Computed values

| Crystal | Symmetry | Case | Method | Result | expt. |
|---|---|---|---|---|---|
| rhombohedral NH4Be2(BO3)F2 (ABBF) | R3 | - | HSE06 | theoretical lowest direct bandgap 8.09 eV | NH4Be2(BO3)F2 (R32): optical gap = 8.12 eV (UV absorption edge) |
| ZnAlSbTe | R3m | (11-20) surface | band alignment in G0W0 (on r²SCAN's bands) | G0W0 ionization potential of the most stable surface 5.85 eV; G0W0 electron affinity 3.57 eV | - |
| cristobalite-type boron arsenate | I-4 | - | r²SCAN+rVV10 | theoretical energy band gap 5.49 eV | - |
| scheelite-type strontium molybdate | - | - | derived from HSE06, and from the study of doping limits (r²SCAN+rVV10, against HSE06's band edges) | width of the Fermi-level window between the doping limits 4.58 eV | - |